Simulation summary

Calculations on Ga5N2P2Sb (R3m) with r2SCAN yield an average volume per atom of 18.0 Å³ per atom.
Calculations on Ti8PbGe3 (Imm2) (at p = 2.5 GPa) with PET-MAD-S 1.6 (machine-learned potential) yield a frequency of the lowest Γ-point optical mode (negative values denote imaginary frequencies) of 81.68 cm-1.
With r2SCAN+rVV10+SOC, we obtain for Cd4Cl3FAt4 (I-42m) an enthalpy of formation of -0.84 eV per atom.
With PBEsol, we obtain for CsKPF6 (P3m1) a frequency of the lowest Γ-point optical mode (negative values denote imaginary frequencies) of 47.77 cm-1.
With r2SCAN, we obtain for Ti2CdN (Cmcm) (cell parameters taken from Zr2CdN) a nearest-neighbor distance averaged over all atoms of 2.310 Å and an average distance from the Ti site to its first coordination shell of 2.181 Å.
With r2SCAN, we obtain for HgTlGaSnBr4 (Cm) an enthalpy of formation of -0.76 eV per atom.
Calculations on Rb2AuI (Cmcm) with PBEsol yield a frequency of the lowest Γ-point optical mode (negative values denote imaginary frequencies) of 17.13 cm-1.
With PBEsol on HSE06 bands + spin-orbit coupling, we obtain for InAl2N3 (I-4m2) ((001) biaxial strain, ε = -0.5%) a direction-averaged μe at 300 K of 736.6 cm² V⁻¹ s⁻¹, an electron mobility at 300 K averaged over directions in the strained plane of 693.7 cm² V⁻¹ s⁻¹, a 300 K electron mobility, perpendicular to the plane of strain of 822.5 cm² V⁻¹ s⁻¹, an isotropically averaged hole mobility (T = 300 K) of 21.59 cm² V⁻¹ s⁻¹, an average hole mobility in the strained plane at 300 K of 23.06 cm² V⁻¹ s⁻¹ and a hole mobility perpendicular to the strained plane at 300 K of 18.64 cm² V⁻¹ s⁻¹.
Calculations on GeSi2 (I41/amd) with GFN1-xTB (tight binding) yield an average volume per atom of 22.8 Å³ per atom.
With BEEF-vdW, we obtain for Ir2In3 (P-3m1) an average DOS within approximately ±0.2 eV of the Fermi level of 0.635 states/eV per atom, a modulus of rigidity (Hill average) of 45.04 GPa, a polycrystalline Young's modulus (Hill) of 120.3 GPa, a second-order elastic constant C11 of 179.3 GPa, a second-order elastic constant C12 of 96.46 GPa and a second-order elastic constant C13 of 80.90 GPa.
With HSE12, we obtain for Cu2ZrBi2 (P-3m1) (remark: without LO-TO splitting) a maximum zone-center phonon frequency (no LO-TO splitting) of 204 cm-1.
With r2SCAN, we obtain for Ga4P3N (R3m) an average volume per atom of 18.0 Å³ per atom.
Calculations on ordered Sc0.5In0.25Ga0.25N (R3m) with rev-vdW-DF2 yield a calculated Eg (direct) of 1.420 eV.
Experimentally, Li3NbO4 (C2/m) has a volume of 9.39 Å³/atom (20 K, diffraction). With r2SCAN, we obtain for Li3NbO4 (I4/mmm) an average volume per atom of 8.9 Å³ per atom.
Calculations on Cs5CuSbAs (R3m) with HSE06 yield a frequency of the lowest Γ-point optical mode (negative values denote imaginary frequencies) of 27.92 cm-1.
Calculations on NbV3Fe4Sb4 (P-43m) with PET-OMat-S (machine-learned potential) yield an average volume per atom of 16.6 Å³ per atom.
Measurements on Ge3N4 (phase not stated) find a static permittivity of 6.5 (film). With r2SCAN, we obtain for phenacite-type Ge3N4 (sheared by +2.4% between the [1-100] and [11-20] axes) a static dielectric constant of 9.3.
Calculations on ordered PdSi0.75Ge0.25 (Pm) with PBEsol yield a bulk modulus B of 164 GPa.
With PET-OMAD-S (machine-learned potential), we obtain for Al5Bi2AsSb2 (R3m) a modulus of rigidity (Hill average) of 26.31 GPa, a polycrystalline Young's modulus (Hill) of 66.64 GPa, a second-order elastic constant C11 of 86.01 GPa, a second-order elastic constant C12 of 29.64 GPa, a second-order elastic constant C13 of 25.31 GPa and a second-order elastic constant C33 of 95.86 GPa.
Calculations on Cu4S3O (I-42m) (at p = 2.5 GPa) with PET-MAD-S 1.6 (machine-learned potential) yield an average volume per atom of 15.1 Å³ per atom.
With HSE06, we obtain for MgCuIn (F-43m) an enthalpy of formation of -0.09 eV per atom.
With r2SCAN, we obtain for MgSeO4 (Pmn21) (remark: without LO-TO splitting) a maximum zone-center phonon frequency (no LO-TO splitting) of 948 cm-1.
With HSE06, we obtain for Ca2LaRuO6 (P-1) (remark: not the ground state; without LO-TO splitting) a maximum zone-center phonon frequency (no LO-TO splitting) of 742 cm-1.
Calculations on ordered Cs0.5K0.25Rb0.25AuSe (Imm2) (+2% strain along [100], no Poisson relaxation) with r2SCAN yield a mean high-frequency relative permittivity of 4.264 and a polarization-averaged long-wavelength refractive index of 2.065.